Calculated properties

AlKS2 (R-3m); LDA; bulk modulus K 65 GPa
NiCo4 (Immm); HSE (remark: doubtful: the cell isn't fully relaxed); cell volume per atom 11.6 Å³/atom
InCuPdHf (Imm2); GGA-PBEsol; N(E) within ~0.4 eV of E_F 0.399 states/eV per atom
La2Ag2O5 (C2/m), at 8 GPa; r²SCAN (remark: without LO-TO splitting); maximum zone-center phonon frequency (no LO-TO splitting) 572 cm-1
Y3OsZn2 (P4/mmm); LDA (remark: doubtful: it includes the strain energy of another functional's geometry); ΔH_f -0.30 eV atom⁻¹
AuAgBaF6 (C2), +6.75% shear strain between [001] and [010]; vdW-DF3-opt1; total energy per atom referenced to zero strain 0.495 meV atom⁻¹; σ_shear 0.151 GPa
V2Hf2CN3 (Cmmm); HSE (remark: without LO-TO splitting); maximum zone-center phonon frequency (no LO-TO splitting) 763 cm-1
HfV2Ga4 (I4/mmm); SG4; N(E) within ~0.2 eV of E_F 0.360 states/eV per atom
cadmium diarsenide (I4122), -1.5% biaxial strain in the (110) plane; optPBE-vdW (remark: doubtful: the gap is so narrow that the bands may be crossed or inverted); calculated minimum direct band gap 0.725 eV
Ga4InP3Sb2 (R3m), +3% biaxial strain in the (0001) plane; AM05; calculated E_gap 0.00 eV
Pd2ScYMg (I-4m2); SevenNet-0 (machine-learned potential) (remark: without LO-TO splitting); maximum zone-center phonon frequency (no LO-TO splitting) 271 cm-1
InNaH4 (Cmcm); GGA-PBEsol; harmonic average of the effective mass of holes over crystal directions 0.872 m0; Voigt–Reuss–Hill shear modulus 6.57 GPa; Hill-averaged Young's modulus 16.99 GPa; Hill-averaged Poisson ratio 0.293; longitudinal acoustic velocity (polycrystalline average) 2.881 km/s
CaRe2O8 (P-3m1); r²SCAN+rVV10; cell volume per atom 15.4 Å³/atom
AsSeCl (P63mc); GAM; calculated minimum direct band gap 1.258 eV
TlNaTe2 (P-4m2); GGA-PBEsol (remark: without LO-TO splitting); maximum zone-center phonon frequency (no LO-TO splitting) 167 cm-1
NaCl-type magnesium telluride, +3% biaxial strain in the (111) plane; vdW-DF3-opt1 (remark: doubtful: the gap is so narrow that the bands may be crossed or inverted); calculated E_gap 0.05 eV [experimental value: unstrained MgTe (F-43m): band gap = 3.6 eV]
Bi2TeS (R3m); PET-OMat-S (machine-learned potential); cell volume per atom 29.1 Å³/atom
CuZr2Mg (P4mm); MS-B86bl; calculated E_gap 0.00 eV
PdPtHf4 (P4/mmm), -1.2% uniaxial strain along [001]; HSE; calculated E_gap 0.00 eV
Zr2VAl3 (R-3m); r²SCAN; lattice parameter a 5.309 Å; c 13.06 Å; ρ 4.912 g/cc; nearest-neighbor distance averaged over all atoms 2.802 Å
Ti2NbAl5 (I4/mmm); PET-OMAD-S (machine-learned potential); bulk modulus K 113 GPa
LiNa2SbSe4 (I-4); r²SCAN; cell volume per atom 27.7 Å³/atom
chalcopyrite CdSnAs2 (I-42d); r²SCAN; ΔH_f -0.21 eV atom⁻¹ [experimental value: formation enthalpy = -60.7 kJ/mol, or -0.157 eV/atom]
BeBaPH (P3m1); r²SCAN; cell volume per atom 17.4 Å³/atom